Li8La7Ge10 (Cmmm): calculated and measured properties

Volume: calculated: r²SCAN 21.67 Å³/atom | expt.: 21.44 Å³/atom (200 K, diffraction)